Relaxed structures from a DFT study of interstitial As in PbZrO3 (Pbam)

They can include metastable forms and reference structures, such as a clean host or a free molecule. Learned potentials proposed many of the starting structures, and made any amorphous part.

A periodic cell (AsO96Pb32Zr32, charge +3), relaxed in r2SCAN:
161
Lattice="0 11.8259 -8.2202 0 -11.8259 -8.2202 -11.8314 0 -8.2202" pbc="T T T"
O -8.848 -0.004 -22.473
O -11.819 -0.042 -22.225
O -10.474 -1.814 -20.542
Pb -10.651 1.549 -20.522
O -10.213 4.091 -20.544
O -5.874 0.021 -18.874
O -11.8 0.03 -18.819
O -8.821 -0.017 -18.637
Zr -7.364 -4.408 -18.479
Zr -10.259 -1.446 -18.487
Zr -7.444 1.477 -18.498
Zr -10.314 4.458 -18.465
O -5.743 2.821 -18.269
O -11.72 2.916 -18.35
O -9.069 -3.086 -18.248
O -6.123 -2.794 -18.248
O -8.719 3.066 -18.217
O -11.756 -8.869 -18.125
Pb -7.146 -1.496 -16.458
Pb -4.696 1.555 -16.489
Pb -10.617 -10.265 -16.449
Pb -7.622 -7.412 -16.443
O -10.016 -7.007 -16.422
O -7.73 -4.777 -16.428
Pb -10.127 -4.43 -16.443
O -10.658 -1.107 -16.431
O -4.726 -1.141 -16.436
O -7.07 1.131 -16.437
O -1.182 1.087 -16.421
Pb -10.62 1.542 -16.419
Pb -7.649 4.419 -16.399
O -10.039 4.798 -16.423
O -7.719 7.052 -16.431
Pb -10.097 7.451 -16.432
O -10.667 10.666 -16.431
O -11.579 -9.065 -14.594
O -8.672 -8.711 -14.629
O -9.117 -3.125 -14.584
O -6.133 -2.795 -14.643
O -0.2 -2.801 -14.567
O -11.637 2.823 -14.623
O -5.729 2.797 -14.634
O -8.668 3.112 -14.607
O -9.093 8.707 -14.612
O -3.222 -3.153 -14.524
O -2.768 3.077 -14.509
Zr -7.444 -10.348 -14.375
Zr -10.324 -7.354 -14.372
Zr -4.544 -7.35 -14.378
Zr -7.361 -4.404 -14.387
Zr -4.421 -1.464 -14.378
Zr -10.274 -1.441 -14.379
Zr -1.475 1.298 -14.352
Zr -7.438 1.47 -14.376
As -1.592 4.422 -14.366
Zr -10.407 4.46 -14.37
Zr -4.641 4.45 -14.378
Zr -7.358 7.426 -14.387
Zr -10.269 10.367 -14.378
O -11.675 -5.696 -14.287
O -5.915 -5.863 -14.225
O -8.874 0.032 -14.236
O -2.959 -0.038 -14.205
O -2.796 5.735 -14.204
O -5.963 5.93 -14.242
O -2.922 -5.958 -14.119
O -8.823 -5.937 -13.962
O -5.913 0.004 -13.973
O -11.785 0.052 -13.986
O -8.88 5.919 -13.991
Pb -1.843 -7.434 -12.474
Pb -10.039 -4.391 -12.358
Pb -4.153 -4.325 -12.416
Pb -10.635 1.463 -12.388
Pb -7.697 4.479 -12.367
Pb -10.01 7.427 -12.35
Pb -4.76 -10.321 -12.333
O -7.241 -9.985 -12.327
O -4.293 -7.673 -12.323
Pb -7.655 -7.32 -12.334
O -1.655 -4.13 -12.326
O -7.545 -4.045 -12.323
O -4.635 -1.899 -12.323
O -10.475 -1.802 -12.322
Pb -1.112 -1.534 -12.308
Pb -7.107 -1.443 -12.305
Pb -4.754 1.511 -12.303
O -1.3 1.782 -12.32
O -7.231 1.865 -12.32
O -10.226 4.091 -12.318
O -4.428 4.146 -12.336
O -7.573 7.77 -12.322
O -4.6 9.943 -12.321
Pb -7.082 10.376 -12.329
Pb -4.106 7.529 -12.239
Pb -1.51 4.338 -11.574
O -8.862 -5.909 -10.659
O -5.893 0.02 -10.657
O -11.769 0.064 -10.642
O -8.888 5.935 -10.648
O -2.928 5.88 -10.544
O -2.852 -6.023 -10.433
O -5.919 -5.868 -10.433
O -8.813 -0.028 -10.411
O -2.952 -0.046 -10.414
O -5.934 5.949 -10.372
O -0.04 5.881 -10.421
Zr -4.557 -7.355 -10.258
O -0.043 -5.934 -10.259
Zr -7.355 -4.411 -10.269
Zr -1.43 -4.348 -10.288
Zr -4.417 -1.475 -10.269
Zr -10.27 -1.445 -10.27
Zr -1.534 1.376 -10.267
Zr -7.442 1.478 -10.275
Zr -10.335 4.459 -10.29
Zr -4.549 4.479 -10.305
Zr -1.424 7.436 -10.264
Zr -4.393 10.376 -10.264
O -2.825 -8.801 -10.085
O -3.193 -3.14 -10.095
O -0.195 -2.758 -10.098
O -2.745 3.1 -10.08
O -3.213 8.665 -10.125
O -0.208 9.053 -10.08
O -9.083 -3.097 -10.016
O -6.135 -2.788 -10.007
O -5.724 2.821 -10.013
O -8.721 3.079 -10
Pb -1.578 -7.265 -8.931
O -4.262 -7.119 -8.204
O -1.74 -4.614 -8.21
Pb -4.154 -4.425 -8.248
Pb -7.147 -1.49 -8.213
Pb -1.208 -1.449 -8.247
O -4.724 -1.154 -8.211
O -7.067 1.135 -8.214
O -1.174 1.141 -8.207
Pb -4.714 1.551 -8.21
O -4.17 4.733 -8.211
O -1.775 7.159 -8.22
Pb -4.197 7.412 -8.206
Pb -1.192 10.289 -8.208
Pb -1.796 4.453 -8.064
O -6.135 -2.787 -6.389
O -0.224 -2.673 -6.36
O -5.73 2.826 -6.393
O -3.214 -3.174 -6.328
O -2.759 3.099 -6.317
Zr -1.372 -4.278 -6.173
Zr -4.388 -1.467 -6.165
Zr -1.418 7.393 -6.166
Zr -1.531 1.45 -6.138
O -2.899 -0.063 -6.002
O -0.022 5.899 -6.048
O -5.881 0.018 -5.772
O -1.669 -4.117 -4.119
Pb -1.141 -1.413 -4.084
O -1.295 1.831 -4.098
O -2.904 -0.059 -2.217
Zr -1.527 1.429 -2.053

A periodic cell (AsO96Pb32Zr32, charge +5), relaxed in r2SCAN:
161
Lattice="0 11.8259 -8.2202 0 -11.8259 -8.2202 -11.8314 0 -8.2202" pbc="T T T"
O -8.789 -0.108 -22.459
O -11.755 0.038 -22.206
O -10.512 -1.882 -20.539
Pb -10.673 1.51 -20.541
O -10.209 4.17 -20.549
Pb -10.079 -4.272 -20.384
O -11.804 0.028 -18.867
O -5.756 0.209 -18.705
O -8.831 -0.051 -18.643
Zr -10.48 -7.342 -18.501
Zr -10.329 -1.443 -18.481
Zr -7.466 1.414 -18.506
Zr -10.485 4.463 -18.486
O -9.143 -3.152 -18.351
O -6.15 -2.729 -18.33
O -11.633 2.81 -18.3
O -8.743 3.048 -18.272
O -11.667 -8.985 -18.216
O -5.935 3.065 -18.139
Pb -7.463 4.58 -17.365
Pb -4.741 1.362 -16.617
Pb -10.593 1.558 -16.473
Pb -10.109 7.373 -16.511
Pb -10.626 -10.263 -16.423
Pb -7.748 -7.365 -16.356
O -10.098 -7.112 -16.425
O -7.657 -4.599 -16.437
Pb -10.112 -4.4 -16.433
Pb -7.142 -1.552 -16.445
O -10.636 -1.119 -16.431
O -4.754 -1.149 -16.428
O -7.122 1.128 -16.409
O -1.128 1.111 -16.429
O -10.198 4.739 -16.432
O -7.677 7.208 -16.447
O -10.649 10.657 -16.429
As -7.341 4.455 -14.792
O -2.846 3.012 -14.659
O -11.669 -8.988 -14.63
O -3.208 -3.134 -14.577
O -0.251 -2.75 -14.571
O -11.564 2.788 -14.562
O -8.573 3.167 -14.561
O -6.066 3.211 -14.581
O -8.683 -8.727 -14.533
O -9.144 -3.141 -14.518
O -6.153 -2.726 -14.533
O -9.164 8.607 -14.548
Zr -7.464 -10.382 -14.363
Zr -4.496 -7.365 -14.376
Zr -10.49 -7.34 -14.37
Zr -7.327 -4.414 -14.39
Zr -10.338 -1.452 -14.386
Zr -4.356 -1.438 -14.369
Zr -1.513 1.46 -14.375
Zr -4.245 4.437 -14.363
Zr -10.487 4.465 -14.38
O -6.111 5.728 -14.397
Zr -7.403 7.565 -14.406
Zr -10.323 10.364 -14.387
O -2.827 -0.099 -14.267
Zr -7.418 1.32 -14.335
O -8.588 5.633 -14.252
O -5.899 -5.876 -14.24
O -8.888 -0.001 -14.203
O -11.807 5.965 -14.23
O -8.829 -5.948 -14.148
O -5.774 0.17 -14.069
O -2.952 -5.898 -13.999
O -11.829 0.01 -13.969
O -3.046 6.006 -14.008
Pb -7.755 -7.433 -12.586
Pb -10.063 -4.286 -12.454
Pb -4.726 -10.348 -12.442
Pb -1.794 -7.377 -12.414
Pb -4.1 -4.399 -12.408
Pb -1.184 -1.464 -12.382
Pb -7.058 10.355 -12.369
O -7.223 -10.039 -12.315
O -4.285 -7.735 -12.32
O -7.589 -4.095 -12.326
O -1.651 -4.049 -12.321
O -10.542 -1.882 -12.326
O -4.571 -1.755 -12.32
Pb -7.035 -1.532 -12.287
Pb -10.678 1.5 -12.329
O -7.243 1.782 -12.306
O -1.311 1.848 -12.33
O -4.281 4.097 -12.322
O -10.199 4.192 -12.316
O -7.619 7.692 -12.344
O -4.567 10.098 -12.316
Pb -4.091 7.444 -12.238
Pb -4.71 1.478 -12.146
Pb -1.74 4.434 -12.12
Pb -7.647 4.363 -11.792
O -11.793 0.027 -10.664
O -2.987 -5.875 -10.643
O -5.882 0.045 -10.588
O -2.986 5.95 -10.647
O -8.849 5.894 -10.472
O -8.757 -6.031 -10.446
O -8.824 -0.078 -10.372
O -2.976 0.055 -10.414
O -5.955 5.905 -10.423
O -0.064 5.906 -10.431
Zr -1.517 -10.354 -10.27
Zr -4.379 -7.366 -10.281
O -0.037 -5.882 -10.343
Zr -1.458 -4.399 -10.266
Zr -7.356 -4.295 -10.286
Zr -10.328 -1.465 -10.263
Zr -4.35 -1.445 -10.253
Zr -7.464 1.413 -10.27
Zr -1.518 1.466 -10.269
Zr -4.486 4.471 -10.259
Zr -7.337 7.426 -10.267
Zr -1.432 7.428 -10.258
Zr -4.362 10.368 -10.281
O -5.985 -5.932 -10.24
O -9.122 -3.153 -10.111
O -6.134 -2.714 -10.139
O -5.731 2.839 -10.086
O -8.655 3.119 -10.076
O -2.708 3.164 -10.101
O -3.192 8.708 -10.053
O -2.834 -8.773 -10.001
O -3.153 -3.071 -9.985
O -0.195 -2.81 -10
O -0.214 9.033 -10.038
Pb -1.667 -7.388 -8.287
O -4.077 -6.992 -8.21
O -1.819 -4.796 -8.208
Pb -4.171 -4.414 -8.217
Pb -1.234 -1.513 -8.216
Pb -7.135 -1.391 -8.229
O -4.77 -1.122 -8.209
O -7.088 1.135 -8.203
O -1.148 1.197 -8.212
Pb -4.718 1.553 -8.204
Pb -1.735 4.418 -8.201
O -4.122 4.76 -8.211
O -1.798 7.076 -8.207
Pb -4.171 7.427 -8.191
Pb -1.253 10.363 -8.212
O -3.136 -3.043 -6.426
O -0.206 -2.799 -6.426
O -5.724 2.821 -6.36
O -6.114 -2.761 -6.288
O -2.718 3.148 -6.346
Zr -1.452 -4.394 -6.159
Zr -4.346 -1.435 -6.17
Zr -1.517 1.479 -6.156
Zr -1.418 7.418 -6.161
O -0.022 -5.856 -6.041
O -2.966 0.06 -6.022
O -5.894 0.028 -5.802
O -1.668 -4.048 -4.101
Pb -1.181 -1.439 -4.086
O -1.318 1.853 -4.093
O -2.899 -0.027 -2.098

A periodic cell (AsO96Pb32Zr32, charge -2, atomic moments summing to 0.7 μB), relaxed in r2SCAN:
161
Lattice="0 11.8259 -8.2202 0 -11.8259 -8.2202 -11.8314 0 -8.2202" pbc="T T T"
O -8.805 -0.023 -22.531
O -11.775 0.011 -22.246
O -10.135 -1.782 -20.547
Pb -10.581 1.499 -20.549
O -10.208 4.071 -20.547
O -5.901 0.014 -18.875
O -11.774 0.011 -18.848
O -11.82 -5.918 -18.624
O -8.806 -0.024 -18.564
Zr -10.407 -7.382 -18.484
Zr -10.24 -1.455 -18.474
Zr -7.42 1.486 -18.477
Zr -10.416 4.451 -18.486
O -6.123 -2.816 -18.28
O -5.737 2.831 -18.319
O -8.693 3.099 -18.256
O -9.064 -3.122 -18.19
O -11.647 2.851 -18.173
Pb -10.612 -10.309 -16.428
Pb -7.64 -7.445 -16.43
O -10.045 -7.014 -16.434
O -7.71 -4.809 -16.435
Pb -10.114 -4.377 -16.427
Pb -7.142 -1.513 -16.427
O -10.661 -1.155 -16.438
O -4.814 -1.162 -16.434
O -7.092 1.155 -16.437
Pb -4.62 1.412 -16.372
Pb -10.612 1.516 -16.447
Pb -7.64 4.379 -16.445
O -10.044 4.812 -16.438
O -7.708 7.017 -16.438
Pb -10.112 7.448 -16.445
O -2.961 0.002 -14.871
O -11.641 -8.978 -14.698
O -6.109 -2.847 -14.7
O -8.69 3.124 -14.683
O -9.061 8.706 -14.683
O -8.688 -8.724 -14.615
O -9.061 -3.097 -14.616
O -3.157 -3.073 -14.574
O -11.629 2.817 -14.593
O -5.772 2.856 -14.59
O -2.761 3.077 -14.572
Zr -7.42 -10.339 -14.397
Zr -10.415 -7.374 -14.388
Zr -4.489 -7.398 -14.393
Zr -7.337 -4.448 -14.388
Zr -10.333 -1.484 -14.396
Zr -7.513 1.457 -14.4
Zr -10.406 4.444 -14.389
Zr -4.498 4.477 -14.397
Zr -7.347 7.385 -14.389
Zr -10.24 10.371 -14.4
Zr -4.423 -1.446 -14.295
O -8.947 0.026 -14.312
Zr -1.498 1.447 -14.296
O -5.904 -5.91 -14.219
O -11.821 5.906 -14.248
O -5.933 5.92 -14.248
O -2.933 -5.955 -14.067
O -2.99 5.958 -14.067
O -8.877 -5.911 -13.987
O -5.978 -0.009 -14.027
O -8.877 5.915 -13.965
Pb -4.776 -10.34 -12.327
O -7.258 -10.012 -12.327
O -4.234 -7.735 -12.326
Pb -7.73 -7.39 -12.327
Pb -1.806 -7.356 -12.328
Pb -4.179 -4.49 -12.324
Pb -10.025 -4.432 -12.323
O -1.657 -4.206 -12.326
O -7.544 -4.069 -12.326
O -4.965 -2.153 -12.326
O -10.493 -1.812 -12.326
Pb -0.896 -1.799 -12.328
Pb -7.172 -1.5 -12.325
As -2.962 0.002 -12.328
Pb -10.634 1.461 -12.327
O -7.615 1.785 -12.327
Pb -5.019 1.795 -12.326
O -0.957 2.155 -12.327
O -10.176 4.052 -12.326
O -4.266 4.204 -12.327
Pb -7.75 4.437 -12.328
Pb -1.743 4.492 -12.333
Pb -10.005 7.395 -12.325
Pb -4.114 7.364 -12.328
O -7.579 7.777 -12.326
O -4.538 10.002 -12.326
Pb -7.119 10.369 -12.326
O -8.875 -5.913 -10.664
O -8.877 5.913 -10.687
O -2.93 -5.957 -10.587
O -5.977 -0.008 -10.627
O -2.989 5.955 -10.586
O -5.901 -5.906 -10.434
Zr -4.423 -1.445 -10.358
Zr -1.499 1.447 -10.359
O -5.934 5.921 -10.406
O -0.017 5.913 -10.437
Zr -1.524 -10.359 -10.272
Zr -4.489 -7.399 -10.26
Zr -1.424 -4.475 -10.255
Zr -7.337 -4.449 -10.264
Zr -10.334 -1.483 -10.256
O -8.947 0.025 -10.34
Zr -7.514 1.457 -10.254
Zr -4.499 4.478 -10.257
Zr -7.348 7.385 -10.264
Zr -1.433 7.401 -10.262
Zr -4.398 10.363 -10.272
O -3.161 -3.076 -10.082
O -0.15 -2.854 -10.064
O -11.633 2.82 -10.059
O -5.775 2.857 -10.063
O -2.767 3.071 -10.078
O -0.188 9 -10.098
O -2.774 -8.753 -9.985
O -9.065 -3.1 -10.039
O -6.113 -2.844 -9.956
O -8.693 3.121 -9.968
O -3.151 8.753 -9.989
O -2.958 -0.003 -9.784
Pb -1.303 -1.407 -8.282
Pb -4.62 1.414 -8.284
O -1.108 -10.66 -8.214
Pb -1.747 -7.475 -8.194
O -4.146 -7.066 -8.213
O -1.776 -4.756 -8.219
Pb -4.175 -4.347 -8.238
Pb -7.141 -1.513 -8.225
O -10.661 -1.154 -8.216
O -4.813 -1.166 -8.219
O -7.092 1.156 -8.217
O -1.108 1.163 -8.219
Pb -1.747 4.349 -8.242
O -4.147 4.758 -8.22
O -1.775 7.07 -8.214
Pb -4.175 7.48 -8.195
Pb -1.302 10.417 -8.152
O -3.149 -3.072 -6.444
O -6.121 -2.817 -6.372
O -2.77 3.075 -6.447
O -0.147 8.971 -6.37
O -0.184 -2.829 -6.333
O -5.732 2.827 -6.335
Zr -1.431 -4.424 -6.172
Zr -4.397 -1.463 -6.161
Zr -1.523 1.465 -6.161
Zr -1.423 7.351 -6.177
O -2.959 0 -6.117
O -0.021 -5.918 -5.995
O -5.901 0.013 -5.778
O -0.021 -0.012 -5.776
O -1.688 -4.088 -4.107
Pb -1.145 -1.482 -4.105
O -1.384 1.826 -4.106
O -0.022 -0.011 -2.435
O -2.961 0.001 -2.094

A periodic cell (AsO96Pb32Zr32, atomic moments summing to 0.7 μB), relaxed in r2SCAN:
161
Lattice="0 11.8259 -8.2202 0 -11.8259 -8.2202 -11.8314 0 -8.2202" pbc="T T T"
O -8.792 -0.028 -22.518
O -11.739 0.06 -22.233
O -10.299 -1.795 -20.551
Pb -10.524 1.444 -20.553
O -10.21 4.077 -20.55
O -5.901 -0.001 -18.877
O -11.737 0.062 -18.868
O -11.807 -5.906 -18.611
O -8.791 -0.03 -18.584
Zr -10.405 -7.384 -18.492
Zr -10.235 -1.439 -18.466
Zr -7.408 1.492 -18.49
Zr -10.403 4.462 -18.492
O -5.701 2.798 -18.271
O -8.685 3.095 -18.267
O -11.646 -8.997 -18.239
O -9.061 -3.109 -18.214
O -6.105 -2.824 -18.24
O -11.651 2.882 -18.112
Pb -10.616 -10.305 -16.454
Pb -7.132 -1.518 -16.453
Pb -7.648 -7.432 -16.442
O -10.023 -7.004 -16.442
O -7.726 -4.818 -16.442
Pb -10.1 -4.391 -16.44
O -10.684 -1.172 -16.445
O -4.747 -1.133 -16.409
O -1.17 1.135 -16.409
O -7.063 1.173 -16.435
Pb -10.615 1.52 -16.427
Pb -4.653 1.473 -16.366
Pb -7.648 4.394 -16.44
O -10.023 4.822 -16.438
O -7.726 7.007 -16.438
Pb -10.1 7.435 -16.44
O -10.684 10.653 -16.436
O -11.648 -8.946 -14.769
O -6.098 -2.878 -14.769
O -8.688 3.11 -14.667
O -9.058 8.72 -14.668
O -8.682 -8.728 -14.611
O -9.064 -3.094 -14.611
O -11.643 2.827 -14.641
O -3.178 -3.094 -14.547
O -0.193 -2.805 -14.536
O -2.958 0 -14.454
O -5.722 2.807 -14.536
O -2.738 3.097 -14.548
Zr -7.408 -10.334 -14.391
Zr -10.404 -7.364 -14.389
Zr -4.484 -7.402 -14.392
Zr -7.344 -4.459 -14.389
Zr -10.34 -1.49 -14.39
Zr -7.514 1.442 -14.415
Zr -10.404 4.442 -14.389
Zr -4.478 4.493 -14.399
Zr -7.343 7.387 -14.388
Zr -10.234 10.386 -14.415
Zr -4.484 -1.515 -14.298
O -8.957 0.032 -14.299
Zr -1.433 1.517 -14.299
O -11.808 5.919 -14.269
O -5.939 5.91 -14.267
O -5.901 -5.915 -14.222
O -2.921 -5.963 -14.068
O -2.995 5.965 -14.067
O -8.874 -5.912 -14.002
O -6.01 -0.059 -14.011
O -8.874 5.914 -13.97
Pb -4.732 -10.37 -12.331
O -7.23 -9.997 -12.33
O -4.242 -7.747 -12.33
Pb -7.721 -7.391 -12.332
Pb -1.796 -7.403 -12.331
Pb -4.194 -4.517 -12.33
Pb -10.026 -4.432 -12.33
O -1.616 -4.176 -12.33
O -7.536 -4.076 -12.33
O -5.028 -2.202 -12.331
O -10.519 -1.826 -12.33
Pb -0.881 -1.841 -12.332
Pb -7.225 -1.443 -12.33
As -2.958 0.003 -12.318
Pb -10.679 1.451 -12.331
O -7.448 1.798 -12.33
Pb -5.034 1.841 -12.331
O -0.889 2.203 -12.332
O -10.198 4.066 -12.33
O -4.301 4.178 -12.33
Pb -7.739 4.465 -12.331
Pb -1.722 4.521 -12.332
Pb -10.009 7.363 -12.328
Pb -4.12 7.41 -12.329
O -7.551 7.764 -12.33
O -4.564 9.994 -12.33
Pb -7.071 10.378 -12.329
O -8.873 -5.913 -10.659
O -8.873 5.913 -10.69
O -2.92 -5.963 -10.593
O -6.01 -0.059 -10.649
O -2.994 5.964 -10.595
O -5.9 -5.913 -10.438
Zr -4.488 -1.519 -10.36
O -8.955 0.03 -10.362
Zr -1.43 1.521 -10.362
O -5.939 5.91 -10.394
O -0.014 5.918 -10.442
Zr -1.531 -10.364 -10.258
Zr -4.484 -7.402 -10.268
Zr -7.345 -4.46 -10.271
Zr -1.439 -4.49 -10.261
Zr -10.34 -1.49 -10.27
Zr -4.478 4.493 -10.262
Zr -7.344 7.386 -10.272
Zr -1.432 7.404 -10.269
Zr -4.386 10.367 -10.258
O -2.957 -0.002 -10.206
Zr -7.514 1.442 -10.246
O -9.067 -3.096 -10.051
O -3.18 -3.096 -10.113
O -0.196 -2.803 -10.125
O -5.723 2.807 -10.126
O -2.74 3.095 -10.112
O -0.219 9.033 -10.053
O -2.765 -8.748 -10.005
O -8.691 3.108 -9.993
O -3.155 8.747 -10.011
O -6.102 -2.877 -9.891
Pb -1.263 -1.471 -8.293
O -4.747 -1.133 -8.251
O -1.17 1.134 -8.251
Pb -4.654 1.475 -8.294
Pb -1.733 -7.464 -8.21
O -4.152 -7.09 -8.218
O -1.764 -4.732 -8.222
Pb -4.184 -4.36 -8.228
Pb -7.134 -1.518 -8.205
O -7.063 1.173 -8.225
Pb -1.733 4.362 -8.231
O -4.152 4.734 -8.223
O -1.764 7.094 -8.219
Pb -4.185 7.467 -8.21
Pb -1.264 10.355 -8.146
O -3.152 -3.077 -6.43
O -6.103 -2.825 -6.42
O -0.216 -2.795 -6.389
O -5.698 2.796 -6.389
O -2.763 3.08 -6.433
Zr -1.432 -4.421 -6.172
Zr -4.385 -1.459 -6.182
Zr -1.531 1.461 -6.182
Zr -1.438 7.335 -6.179
O -2.958 0.001 -6.052
O -0.015 -5.91 -5.997
O -5.901 -0.002 -5.783
O -0.015 0.004 -5.784
O -1.673 -4.076 -4.11
Pb -1.186 -1.456 -4.109
O -1.353 1.836 -4.11
O -0.015 0.005 -2.436
O -2.958 0 -2.167

A periodic cell (AsO96Pb32Zr32, charge +2, atomic moments summing to 0.7 μB), relaxed in r2SCAN:
161
Lattice="0 11.8259 -8.2202 0 -11.8259 -8.2202 -11.8314 0 -8.2202" pbc="T T T"
O -8.86 0.002 -22.456
O -11.828 -0.031 -22.214
O -10.481 -1.815 -20.536
Pb -10.653 1.53 -20.523
O -10.27 4.09 -20.529
O -5.867 0.033 -18.861
O -11.795 0.028 -18.824
O -11.807 -5.87 -18.562
O -8.826 -0.019 -18.633
O -11.788 5.965 -18.592
Zr -7.355 -4.41 -18.471
Zr -10.262 -1.447 -18.48
Zr -4.39 -1.448 -18.479
Zr -7.445 1.478 -18.49
Zr -10.313 4.463 -18.453
O -9.085 -3.106 -18.264
O -11.69 2.895 -18.256
O -11.713 -8.916 -18.184
O -6.122 -2.79 -18.237
O -5.771 2.839 -18.245
O -8.721 3.067 -18.205
Pb -4.691 1.566 -16.482
Pb -10.61 -10.265 -16.448
Pb -7.637 -7.411 -16.439
O -10.051 -7.008 -16.421
O -7.735 -4.768 -16.42
Pb -10.135 -4.421 -16.428
Pb -7.134 -1.49 -16.44
O -10.652 -1.138 -16.426
O -4.723 -1.138 -16.429
O -7.075 1.124 -16.43
O -1.185 1.103 -16.419
Pb -10.615 1.557 -16.424
Pb -7.637 4.413 -16.396
O -10.023 4.817 -16.414
O -7.714 7.052 -16.427
Pb -10.105 7.446 -16.418
O -10.667 10.676 -16.425
O -11.576 -9.073 -14.6
O -8.689 -8.715 -14.621
O -9.119 -3.131 -14.573
O -3.199 -3.133 -14.551
O -6.129 -2.794 -14.634
O -0.189 -2.809 -14.578
O -11.651 2.843 -14.646
O -5.728 2.804 -14.635
O -8.677 3.1 -14.616
O -9.075 8.726 -14.604
O -2.792 3.057 -14.523
Zr -7.451 -10.346 -14.367
Zr -10.342 -7.355 -14.359
Zr -4.548 -7.351 -14.374
Zr -7.363 -4.402 -14.375
Zr -4.405 -1.469 -14.37
Zr -10.281 -1.444 -14.369
Zr -7.442 1.466 -14.372
As -1.589 4.429 -14.353
Zr -10.402 4.463 -14.363
Zr -4.616 4.453 -14.371
Zr -7.355 7.424 -14.378
Zr -10.276 10.365 -14.369
Zr -1.481 1.327 -14.35
O -5.928 -5.874 -14.207
O -11.648 -5.667 -14.25
O -8.854 0.003 -14.224
O -2.955 -0.023 -14.201
O -2.828 5.766 -14.158
O -5.95 5.928 -14.249
O -2.936 -5.946 -14.076
O -8.819 -5.949 -13.954
O -5.901 0.013 -13.971
O -11.779 0.054 -13.981
O -8.87 5.922 -13.981
Pb -1.844 -7.426 -12.469
Pb -4.142 -4.37 -12.366
Pb -7.686 4.485 -12.353
Pb -4.759 -10.32 -12.327
O -7.239 -9.986 -12.319
O -4.312 -7.695 -12.327
Pb -7.639 -7.303 -12.326
Pb -10.058 -4.407 -12.344
O -1.654 -4.096 -12.324
O -7.532 -4.048 -12.318
O -4.622 -1.886 -12.317
O -10.48 -1.818 -12.315
Pb -1.125 -1.516 -12.287
Pb -7.095 -1.444 -12.306
Pb -10.642 1.466 -12.343
Pb -4.75 1.501 -12.312
O -1.288 1.807 -12.303
O -7.225 1.863 -12.317
O -10.213 4.084 -12.318
O -4.433 4.139 -12.324
Pb -10.017 7.422 -12.315
O -7.55 7.768 -12.314
O -4.604 9.952 -12.315
Pb -7.075 10.374 -12.328
Pb -4.087 7.497 -12.211
Pb -1.47 4.334 -11.566
O -8.832 -5.934 -10.664
O -8.854 5.911 -10.652
O -11.775 0.046 -10.648
O -5.882 0.03 -10.646
O -2.893 -5.978 -10.515
O -2.943 5.906 -10.521
O -5.923 -5.875 -10.45
O -2.928 -0.061 -10.411
O -8.823 -0.024 -10.412
O -5.924 5.95 -10.359
Zr -1.532 -10.392 -10.271
Zr -4.548 -7.361 -10.257
Zr -7.353 -4.411 -10.262
Zr -1.421 -4.363 -10.291
Zr -4.408 -1.479 -10.263
Zr -10.272 -1.45 -10.264
Zr -7.441 1.481 -10.268
Zr -10.342 4.465 -10.293
Zr -4.533 4.467 -10.292
Zr -1.534 1.382 -10.248
Zr -1.411 7.427 -10.246
O -2.877 -8.854 -10.108
O -3.183 -3.131 -10.074
O -0.211 -2.747 -10.095
O -3.209 8.675 -10.113
O -0.226 9.072 -10.061
O -9.091 -3.111 -10.017
O -6.134 -2.785 -10.011
O -5.752 2.84 -9.98
O -2.797 3.043 -10.027
O -8.716 3.082 -9.99
Pb -1.571 -7.279 -8.919
O -4.234 -7.11 -8.209
O -1.725 -4.651 -8.212
Pb -4.139 -4.43 -8.232
Pb -7.14 -1.488 -8.197
Pb -1.214 -1.464 -8.238
O -4.723 -1.15 -8.205
O -7.084 1.131 -8.204
O -1.175 1.117 -8.198
Pb -4.717 1.551 -8.212
O -4.168 4.748 -8.192
O -1.772 7.148 -8.207
Pb -4.184 7.411 -8.218
Pb -1.202 10.3 -8.196
Pb -1.792 4.424 -8.076
O -6.128 -2.786 -6.384
O -0.228 -2.689 -6.358
O -5.739 2.829 -6.397
O -3.193 -3.158 -6.342
O -2.761 3.099 -6.321
Zr -1.378 -4.298 -6.161
Zr -4.383 -1.469 -6.154
Zr -1.421 7.398 -6.156
Zr -1.524 1.446 -6.134
O -2.909 -0.047 -5.991
O -0.026 5.899 -6.029
O -5.886 0.019 -5.772
O -1.653 -4.118 -4.103
Pb -1.149 -1.421 -4.061
O -1.293 1.83 -4.097
O -2.88 -0.084 -2.219
